Calculated properties

crystal	symmetry	system	expt.	method	remark	result
AlN:Mg,Ti (16.7 and 16.7 cat%, respectively), layered hexagonal structure with the layers fixed flat	-	epitaxially strained to the (0001) plane of the wurtzite phase at -3% biaxial strain, single Al32Mg8Ti8N48 SQS	-	r²SCAN	not checked against measurements	lattice constant a 3.094 Å; lattice constant c 4.598 Å
Ca-doped zincblende GaN (18.8% cation substitution) with charge-compensating vacancies on 6.25% of the N sites	-	cell and ions relaxed to zero stress, single Ga39Ca9N45 SQS cell	-	r2SCAN+rVV10	not checked against measurements	lattice constant a 4.615 Å
rutile TiO2 with 1 Al for Ti and 1 interstitial H in 8 formula units	-	lowest arrangement found, (101) film clamped to the lattice of MoO2, space group P1, the ideal rutile cell's axes	-	LDA	not checked against measurements; for one orientation of the dopants; the film keeps a shear from its dopants' order	lattice constant a 4.673 Å; lattice constant b 4.735 Å; lattice constant c 2.885 Å
NbP	I41md	NbAs-type structure	a = 3.335, c = 11.379 Å (non-centrosymmetric tetragonal, 300 K, powder XRD)	r²SCAN	-	lattice constant a 3.340 Å; lattice constant c 11.449 Å
Ruddlesden-Popper Sr4Ti3O10 with Ti-site Zr substitution (x = 2/2 per formula unit)	-	most stable configuration found, zero-stress relaxation, SG P21/c, axes a ≤ b as in the ideal Ruddlesden-Popper cell	-	PBEsol	not checked against measurements; the Ruddlesden-Popper cell can't hold tilts that may lower it	lattice constant a 3.949 Å; lattice constant b 3.949 Å; lattice constant c 28.431 Å; volume per formula unit 221.73 Å³; mean bond angle at the anions that join octahedra 167.1 degrees; largest deviation of a cell angle from 90° 0.1 degrees
CaCuSn	Imm2	axes a < c < b	-	r²SCAN	-	lattice constant a 4.575 Å; lattice constant b 22.115 Å; lattice constant c 7.877 Å
Hf0.5Zr0.5O2, polar orthorhombic Pca21 structure, O sublattice 3.12% vacant with no charge compensation	-	(001) film, -2% biaxial strain, one Hf16Zr16O62 SQS	-	r2SCAN+rVV10	not checked against measurements	lattice constant a 5.142 Å; lattice constant b 4.940 Å; lattice constant c 5.116 Å
zinc blende AlN with Sr on 25% of the cation sites and Ge on 25% of the cation sites	-	stress-free, one quasi-random Al24Sr12Ge12N48 cell	-	r2SCAN+rVV10	not checked against measurements	lattice constant a 4.670 Å
rs-GaN with 8.33 cation% Be and 8.33 cation% Zr	-	cell and ions relaxed to zero stress, single Ga40Be4Zr4N48 SQS cell	-	r²SCAN	not checked against measurements	lattice constant a 4.264 Å
rutile TiO2 codoped with 1 Zn_Ti and 2 Sb_Ti per 16 f.u.	-	lowest-total-energy arrangement found, relaxed lattice and positions, Fmm2, b ≥ a in ideal rutile axes	-	LDA	not checked against measurements; the rutile cell can't hold a distortion that may lower it	lattice constant a 4.577 Å; lattice constant b 4.577 Å; lattice constant c 2.948 Å; volume per formula unit 30.87 Å³; largest deviation of a cell angle from 90° 0.2 degrees
zinc blende GaN with Mg on 37.5% of the cation sites and W on 12.5% of the cation sites	-	stress-free, one quasi-random Ga24Mg18W6N48 cell	-	r2SCAN+rVV10	not checked against measurements	lattice constant a 4.611 Å
zinc blende ZnO co-doped with 4.17% Na and 4.17% B on the cation sites	-	cell and ions relaxed to zero stress, single Zn44Na2B2O48 SQS cell	-	LDA	not checked against measurements	lattice constant a 4.461 Å
layered hexagonal (held flat) Al0.75Sc0.25N with Zr on 6.25% of the cation sites and compensating vacancies on 2.08% of the cation sites	-	clamped to the wurtzite phase's (0001) plane at +1% biaxial strain, one quasi-random Al32Sc12Zr3N48 cell	-	r²SCAN	not checked against measurements	lattice constant a 3.311 Å; lattice constant c 4.472 Å
zinc blende GaN co-doped with 12.5% Li and 25% Ti on the cation sites	-	cell and ions relaxed to zero stress, single Ga30Ti12Li6N48 SQS cell	-	PBEsol	not checked against measurements	lattice constant a 4.525 Å
layered hexagonal (held flat) AlN with Ca on 8.33% of the cation sites and Ti on 8.33% of the cation sites	-	clamped to the wurtzite phase's (0001) plane at -2% biaxial strain, one quasi-random Al40Ca4Ti4N48 cell	-	r2SCAN+rVV10	not checked against measurements	lattice constant a 3.116 Å; lattice constant c 4.594 Å
Gd-substituted GaN in the layered hexagonal phase, kept flat, with Gd at 33.3% cation-site occupancy	-	epitaxially strained to the (0001) plane of the wurtzite phase at -1% biaxial strain, single Ga32Gd16N48 SQS	-	r2SCAN+rVV10	not checked against measurements	lattice constant a 3.370 Å; lattice constant c 5.558 Å
GaN:Mg,Si (16.7 and 16.7 cat%, respectively), layered hexagonal structure with the layers fixed flat	-	epitaxially strained to the (0001) plane of the wurtzite phase at 0% biaxial strain, single Ga32Mg8Si8N48 SQS	-	LDA	not checked against measurements	lattice constant a 3.143 Å; lattice constant c 4.855 Å
Ga-substituted rutile TiO2 (8-f.u. supercell, 2 Ga_Ti, 1 oxygen vacancy)	-	most stable structure found, P1 symmetry, (110) film epitaxially constrained to RuO2, axes referred to ideal rutile with a ≤ b	-	r2SCAN+rVV10	not checked against measurements; for one orientation of the dopants; the film keeps a shear from its dopants' order	lattice constant a 4.485 Å; lattice constant b 4.497 Å; lattice constant c 3.106 Å
flat-constrained layered hexagonal Al0.67Sc0.33N with 2.08% As substitution on the anion sublattice	-	cell and ions relaxed to zero stress, single Al32Sc16N47As SQS cell	-	r2SCAN+rVV10	not checked against measurements	lattice constant a 3.438 Å; lattice constant c 4.349 Å
cubic CoSi	P2_13	B20 prototype	a = 4.447 Å (FeSi type (B20), X-ray diffraction)	RPBE	-	lattice constant a 4.455 Å
zinc blende AlN co-doped with 12.5% Sr and 12.5% Sn on the cation sites	-	cell and ions relaxed to zero stress, single Al36Sr6Sn6N48 SQS cell	-	LDA	not checked against measurements	lattice constant a 4.543 Å
layered hexagonal (held flat) GaN with Mg on 25% of the cation sites and Ge on 25% of the cation sites	-	stress-free, one quasi-random Ga24Mg12Ge12N48 cell	-	LDA	not checked against measurements	lattice constant a 3.345 Å; lattice constant c 4.483 Å
(In, La)-codoped w-AlN with In on 16.7% and La on 16.7% of cation sites	-	cell and ions relaxed to zero stress, single Al32In8La8N48 SQS cell	-	r²SCAN	not checked against measurements	lattice constant a 3.318 Å; lattice constant c 5.313 Å
layered hexagonal (held flat) ZnO with Co on 4.17% of the cation sites	-	stress-free, one quasi-random Zn46Co2O48 cell	-	LDA	not checked against measurements	lattice constant a 3.370 Å; lattice constant c 4.417 Å
polar orthorhombic (Pca21) ZrO2 with Y on 3.12% of the cation sites, Gd on 3.12% of the cation sites and compensating vacancies on 1.56% of the O sites	-	stress-free, one quasi-random Zr30YGdO63 cell	-	PBEsol	not checked against measurements	lattice constant a 5.268 Å; lattice constant b 5.066 Å; lattice constant c 5.100 Å
polar orthorhombic (Pca21) Hf0.5Zr0.5O2 with Al on 6.25% of the cation sites, Ti on 3.12% of the cation sites and compensating vacancies on 1.56% of the O sites	-	stress-free, one quasi-random Zr15Hf14Al2TiO63 cell	-	r²SCAN	not checked against measurements	lattice constant a 5.268 Å; lattice constant b 5.017 Å; lattice constant c 5.063 Å
B3-type ZnS with Cd at 8.33% cation-site occupancy	-	cell and ions relaxed to zero stress, single Zn44Cd4S48 SQS cell	-	r2SCAN+rVV10	not checked against measurements	lattice constant a 5.408 Å
rs-Al0.75Sc0.25N with 8.33 cation% Mg and 8.33 cation% Zr	-	cell and ions relaxed to zero stress, single Al28Sc12Zr4Mg4N48 SQS cell	-	r²SCAN	not checked against measurements	lattice constant a 4.257 Å
Be-substituted ZnO in the layered hexagonal phase, kept flat, with Be at 25% cation-site occupancy	-	epitaxially strained to the (0001) plane of the wurtzite phase at +3% biaxial strain, single Zn36Be12O48 SQS	-	PBEsol	not checked against measurements	lattice constant a 3.185 Å; lattice constant c 4.731 Å
layered hexagonal (held flat) GaN with Sr on 16.7% of the cation sites and Sn on 16.7% of the cation sites	-	stress-free, one quasi-random Ga32Sr8Sn8N48 cell	-	r²SCAN	not checked against measurements	lattice constant a 3.504 Å; lattice constant c 5.010 Å
zinc blende AlN co-doped with 4.17% Be and 4.17% Sn on the cation sites	-	cell and ions relaxed to zero stress, single Al44Be2Sn2N48 SQS cell	-	r²SCAN	not checked against measurements	lattice constant a 4.380 Å
rock salt Al0.67Sc0.33N with P on 4.17% of the anion sites	-	cell and ions relaxed to zero stress, single Al32Sc16P2N46 SQS cell	-	r2SCAN+rVV10	not checked against measurements	lattice constant a 4.265 Å